Computed values

| Crystal | Space group | Method | Volume [Å³ per atom] | experiment |
|---|---|---|---|---|
| AsBiIr2S2 | No. 4 | r²SCAN | 18.1 | - |
| CuAlSe2 | R3m | r2SCAN+rVV10 | 21.6 | CuAlSe2 (I-42d): volume = 21.54 Å³/atom (diffraction) |